When ScNbAs2 (space group P-6m2, #187) (at 5 GPa) is calculated with SevenNet-0+D3(BJ) (machine-learned potential), the volume is 17.8 Å^3/atom.
We ran PBEsol on C36 NbCo2 (space group P63/mmc) (+0.8% uniaxial strain along [1-100]) and found that its volume is 12.2 Å^3/atom. Measurements on unstrained NbCo2 (Fd-3m) find a volume of 12.95 Å³/atom (diffraction).
When BAl5N6 (space group P3m1, #156) is calculated with MACE-MPA-0 (machine-learned potential), the volume is 9.9 Å^3/atom.
We ran SevenNet-0 (machine-learned potential) on HfZrCSe (space group R3m, #160) (+2.4% biaxial strain in the (0001) plane) and found that its volume is 16.9 Å^3/atom.
When Au4PbSiP4 (space group Amm2, #38) is calculated with PET-OMAD-S (machine-learned potential), the volume is 19.8 Å^3/atom.
We ran SevenNet-0 (machine-learned potential) on Cu3Mn3PSb2 (space group P3m1, #156) and found that its volume is 17.7 Å^3/atom.
When Al4SeS3 (space group P3m1, #156) is calculated with PBE+D3(BJ), the volume is 22.2 Å^3/atom.
We ran PET-OMat-S (machine-learned potential) on Ru2FeV (space group Fm-3m) and found that its volume is 13.4 Å^3/atom.
We ran PBEsol on FeIr3Ni2 (space group P3m1, #156) and found that its volume is 12.4 Å^3/atom.
We ran r2SCAN on Mg2HgZnO4 (space group P4/mmm) (+1.5% biaxial strain in the (100) plane) and found that its volume is 11.3 Å^3/atom.
When Hf2Zr2S7Se (space group Cm, #8) is calculated with PBEsol, the volume is 22.7 Å^3/atom.
We ran WC on rutile germanium oxide (space group P42/mnm, #136) (-0.8% uniaxial strain along [100]) and found that its volume is 9.7 Å^3/atom. In the lab, unstrained GeO2 (P42/mnm) shows a volume of 9.23 Å³/atom (diffraction).
We ran LDA on molybdic oxide-II (space group P21/m, #11) and found that its volume is 11.9 Å^3/atom. In the lab, MoO3 (Pnma) shows a volume of 12.69 Å³/atom (diffraction).
We ran PBEsol on MoCoNiSi6 (space group P3m1) and found that its volume is 13.6 Å^3/atom.
We ran r2SCAN on HgS (space group P63mc) (+2.25% biaxial strain in the (0001) plane) and found that its volume is 26.9 Å^3/atom. In experiments on unstrained HgS (F-43m), the volume is 25.05 Å³/atom (diffraction).
When Zr2Nb3N5 (space group R-3m, #166) (at 3 GPa) is calculated with PET-MAD-S 1.6 (machine-learned potential), the volume is 11.2 Å^3/atom.
We ran PBEsol on Hg2ZnSeTe2 (space group Imm2) and found that its volume is 30.2 Å^3/atom.
When PtAu (space group Pm-3m, #221) is calculated with RPBE, the volume is 17.2 Å^3/atom.
We ran rev-vdW-DF2 on BeAg2SiC2 (space group P-6m2) and found that its volume is 12.8 Å^3/atom.
We ran rigid-ion Morse (force field) on ScZnAlO4 (space group R3m, #160) and found that its volume is 10.7 Å^3/atom.
We ran PBEsol on Hf2Ti2AlN5 (space group Imm2, #44) and found that its volume is 10.1 Å^3/atom.
We ran PBEsol on Ca2ZnO3 (space group Immm, #71) (+1.2% biaxial strain in the (001) plane) and found that its volume is 12.6 Å^3/atom.
We ran CHGNet 0.3.0 (machine-learned potential) on vacancy-ordered double perovskite cesium hexachlorostannate(IV) (-1% biaxial strain in the (001) plane) and found that its volume is 34.7 Å^3/atom. Experimentally, unstrained Cs2SnCl6 (Fm-3m) has a volume of 30.77 Å³/atom (diffraction).
We ran PBE+D3(BJ) on PtSeTe (space group P3m1, #156) and found that its volume is 21.8 Å^3/atom.